Computed values

Cd5MgS5Se [Cm, monoclinic]; PBEsol; volume 25 Å³ per atom
Mo5Ti3 [P4/mmm, tetragonal], -1.2% biaxial strain in the (110) plane; PBEsol; volume 15 Å³ per atom
BaCuGa3 [I4mm], +1.6% biaxial strain in the (001) plane; PBEsol; volume 21 Å³ per atom
HfO8Ta3 [I4/mmm, tetragonal]; HSE06 (remark: doubtful: the cell's symmetry or starting geometry may have kept it from a lower structure); volume 10 Å³ per atom
Ga2La3Rh2Zn [Amm2, orthorhombic]; PBEsol; volume 22 Å³ per atom
Mo2Se8TaV [P3m1, trigonal], -0.75% uniaxial strain along [11-20]; rev-vdW-DF2; volume 21 Å³ per atom
As5B6Sb [Cm, monoclinic], -1% biaxial strain in the (001) plane; HSE06; volume 14 Å³ per atom
Ga3Ir4Zn [P4/mmm, tetragonal]; SCAN; volume 13 Å³ per atom
C2V3 [Cmcm, orthorhombic]; HISS; volume 9 Å³ per atom
SnTi2 [P63/mmc, hexagonal], +3% uniaxial strain along [11-20]; PBEsol; volume 18 Å³ per atom [measured: unstrained SnTi2 (P63/mmc): volume = 17.81 Å³/atom (diffraction)]
C14H8CuP6O2 [P-1, triclinic], at 3 GPa; r2SCAN+D3(BJ); volume 11 Å³ per atom
BaCF [C2/m, monoclinic]; PET-MAD-S 1.6 (machine-learned potential); volume 22 Å³ per atom
Ge4W3 [I4/mmm, tetragonal]; HSE06; volume 15 Å³ per atom
BaO6OsPt [P-31c, trigonal]; PBEsol; volume 15 Å³ per atom
Cu3S3TaTe [R3m, rhombohedral], -1% uniaxial strain along [1-100]; r²SCAN; volume 22 Å³ per atom
BaLa2O6Pb [R-3, rhombohedral]; PBEsol; volume 18 Å³ per atom